1. CaMgS2 (P4/mmm): PBE polycrystalline shear modulus in the Voigt-Reuss-Hill approximation 43.03 GPa, E_VRH 105.2 GPa, largest normal-mode wavenumber at the simulation cell's Brillouin-zone center 308.3 cm^-1, excess enthalpy over a mechanical mixture of Fm3̄m CaS and Fm3̄m MgS 71.37 meV atom⁻¹, ν_VRH 0.223, longitudinal wave speed c_L in a polycrystal 6.859 km/s
2. Al₄AsBi₃ (No. 115): PET-MAD-S 1.6 (machine-learned potential) polycrystalline shear modulus in the Voigt-Reuss-Hill approximation 29.30 GPa, E_VRH 73.38 GPa, C11 92.10 GPa, C12 18.95 GPa, C13 36.40 GPa, C33 76.40 GPa
3. BaTiF₆ (barium titanium fluoride) (No. 166): PBEsol polycrystalline shear modulus in the Voigt-Reuss-Hill approximation 25.46 GPa, E_VRH 66.59 GPa, C11 98.56 GPa, C12 44.15 GPa, C13 29.62 GPa
4. ordered Sc₀.₅In₀.₅N (No. 160), ε_[112̄0] = +2.25%, uniaxial: PBEsol polycrystalline shear modulus in the Voigt-Reuss-Hill approximation 45.74 GPa, E_VRH 123.5 GPa, E_strained − E_unstrained 3.000 meV atom⁻¹, uniaxial tensile stress (negative in compression) 2.928 GPa, ν_VRH 0.350
5. antifluorite Li₂Te: LDA polycrystalline shear modulus in the Voigt-Reuss-Hill approximation 19.92 GPa, E_VRH 48.81 GPa, C11 51.25 GPa, C12 18.73 GPa, C44 22.82 GPa, ν_VRH 0.225
6. CaPb₃Se₄ (calcium lead selenide) (No. 221): PBEsol polycrystalline shear modulus in the Voigt-Reuss-Hill approximation 29.54 GPa, E_VRH 74.90 GPa, largest normal-mode wavenumber at the simulation cell's Brillouin-zone center 148.8 cm^-1, excess enthalpy over a mechanical mixture of Fm3̄m CaSe and Fm3̄m PbSe 6.192 meV atom⁻¹, ν_VRH 0.268, longitudinal wave speed c_L in a polycrystal 3.572 km/s
7. CsCl-type IrAl: PBE polycrystalline shear modulus in the Voigt-Reuss-Hill approximation 102.1 GPa, E_VRH 267.0 GPa, C11 329.8 GPa, C12 182.8 GPa, C44 127.2 GPa, ν_VRH 0.308
8. Sm-type Li: PET-OMAD-S (machine-learned potential) polycrystalline shear modulus in the Voigt-Reuss-Hill approximation 4.81 GPa, E_VRH 12.81 GPa, structural energy difference ΔE relative to the bcc phase -4.88 meV atom⁻¹, ν_VRH 0.332, longitudinal wave speed c_L in a polycrystal 5.806 km/s, polycrystalline transverse sound velocity 2.909 km/s; vs measured: Li (Im-3m): Poisson's ratio = 0.362, longitudinal speed of sound = 6.033 km/s, transverse speed of sound = 2.29 km/s (polycrystal, 295 K, ultrasonic pulse-echo); Li (bcc, Im-3m): Young's modulus = 11.5 GPa; Li (β (bcc, A2), Im-3m): shear modulus = 4.2 GPa
9. ordered Mg₀.₇₅Zn₀.₂₅Te (No. 215): PBEsol polycrystalline shear modulus in the Voigt-Reuss-Hill approximation 13.63 GPa, E_VRH 36.69 GPa, largest normal-mode wavenumber at the simulation cell's Brillouin-zone center 273.6 cm^-1, excess enthalpy over a mechanical mixture of F4̄3m ZnTe and F4̄3m MgTe 13.32 meV atom⁻¹, ν_VRH 0.346, longitudinal wave speed c_L in a polycrystal 3.702 km/s
10. Cu₂InAlO₄ (copper indium aluminum oxide) (No. 166): PET-OMat-S+D3(BJ) (machine-learned potential) polycrystalline shear modulus in the Voigt-Reuss-Hill approximation 43.07 GPa, E_VRH 117.6 GPa, C11 193.4 GPa, C12 82.85 GPa, C13 102.9 GPa, C33 432.0 GPa
11. KYS₂ (potassium yttrium sulfide) (No. 166): PET-OMAD-S (machine-learned potential) polycrystalline shear modulus in the Voigt-Reuss-Hill approximation 28.94 GPa, E_VRH 71.26 GPa, C11 92.31 GPa, C12 22.79 GPa, C13 24.09 GPa, C33 72.67 GPa
12. Sc-Al-In compound ScAl₂In (No. 123): PET-OMAD-S (machine-learned potential) polycrystalline shear modulus in the Voigt-Reuss-Hill approximation 47.21 GPa, E_VRH 117.6 GPa, largest normal-mode wavenumber at the simulation cell's Brillouin-zone center 298.0 cm^-1, excess enthalpy over a mechanical mixture of Pm3̄m ScAl₃ and Pm3̄m ScIn₃ 42.48 meV atom⁻¹, ν_VRH 0.245, longitudinal wave speed c_L in a polycrystal 5.406 km/s
13. L21 TaNi₂Ga: PET-OMAD-S (machine-learned potential) polycrystalline shear modulus in the Voigt-Reuss-Hill approximation 32.58 GPa, E_VRH 92.66 GPa, C11 209.3 GPa, C12 191.7 GPa, C44 71.83 GPa, ν_VRH 0.422
14. CaPd₂P₂ (calcium palladium phosphide) (No. 69): PET-OMAD-S (machine-learned potential) polycrystalline shear modulus in the Voigt-Reuss-Hill approximation 51.92 GPa, E_VRH 136.1 GPa, largest normal-mode wavenumber at the simulation cell's Brillouin-zone center 451.3 cm^-1, ν_VRH 0.310, longitudinal wave speed c_L in a polycrystal 5.422 km/s, polycrystalline transverse sound velocity 2.843 km/s
15. CuAu-I Ga₀.₅Al₀.₅As, ε_[001] = -2.4%, uniaxial: PBEsol polycrystalline shear modulus in the Voigt-Reuss-Hill approximation 41.13 GPa, E_VRH 103.9 GPa, C11 134.2 GPa, C12 30.62 GPa, C13 56.23 GPa
16. GaBAs₂ (No. 160): PET-OMAD-S (machine-learned potential) polycrystalline shear modulus in the Voigt-Reuss-Hill approximation 53.45 GPa, E_VRH 133.3 GPa, C11 155.7 GPa, C12 47.66 GPa, C13 46.04 GPa, C33 204.0 GPa
17. rock salt MgS (No. 225), ε_[001] = +3%, uniaxial: PBEsol polycrystalline shear modulus in the Voigt-Reuss-Hill approximation 52.01 GPa, E_VRH 125.8 GPa, E_strained − E_unstrained 5.804 meV atom⁻¹, uniaxial tensile stress (negative in compression) 3.447 GPa, ν_VRH 0.209
18. B2 ScAg (No. 221): PET-OMAD-S (machine-learned potential) polycrystalline shear modulus in the Voigt-Reuss-Hill approximation 32.16 GPa, E_VRH 85.74 GPa, C11 107.4 GPa, C12 74.54 GPa, C44 50.30 GPa, ν_VRH 0.333
19. ordered Ta₀.₅Nb₀.₅C (No. 123): MACE-MPA-0 (machine-learned potential) polycrystalline shear modulus in the Voigt-Reuss-Hill approximation 199.2 GPa, E_VRH 504.9 GPa, C11 617.5 GPa, C12 288.1 GPa, C13 185.2 GPa, C33 707.6 GPa
20. MgO (Fm-3m): PBEsol polycrystalline shear modulus in the Voigt-Reuss-Hill approximation 124.9 GPa, E_VRH 296.5 GPa, C11 292.0 GPa, C12 90.35 GPa, C44 144.2 GPa; vs measured: shear modulus = 130 GPa (periclase, 298 K), Young's modulus = 320 GPa (cubic), C11 = 289.2 GPa (rock-salt, single crystal, 293 K), C12 = 92 GPa (cubic, single crystal, 298 K), C44 = 155 GPa (periclase, single crystal, 298 K, adiabatic)
21. WSiC₂ (No. 156): MACE-MPA-0 (machine-learned potential) polycrystalline shear modulus in the Voigt-Reuss-Hill approximation 84.12 GPa, E_VRH 215.8 GPa, C11 283.1 GPa, C12 70.87 GPa, C13 122.2 GPa, C33 303.7 GPa
22. zinc blende GaAs, biaxial ε_∥ = -4.5%, (001) plane: PBEsol polycrystalline shear modulus in the Voigt-Reuss-Hill approximation 42.67 GPa, E_VRH 110.1 GPa, E_strained − E_unstrained 37.45 meV atom⁻¹, mean in-plane stress σ_∥ (positive = tensile) -5.952 GPa, ν_VRH 0.290; vs measured: unstrained GaAs (F-43m): shear modulus = 46.6 GPa, Young's modulus = 117 GPa; unstrained GaAs (sphalerite, F-43m): Poisson's ratio = 0.29
23. Nb₂TiC₃ (niobium titanium carbide) (No. 164): SevenNet-0 (machine-learned potential) polycrystalline shear modulus in the Voigt-Reuss-Hill approximation 131.3 GPa, E_VRH 341.0 GPa, C11 450.4 GPa, C12 184.8 GPa, C13 214.8 GPa, C33 403.1 GPa
24. pyrite-type RhSe2 (Pa-3): PET-OMAD-S (machine-learned potential) polycrystalline shear modulus in the Voigt-Reuss-Hill approximation 49.25 GPa, E_VRH 130.7 GPa, C11 202.4 GPa, C12 86.80 GPa, C44 44.25 GPa, ν_VRH 0.326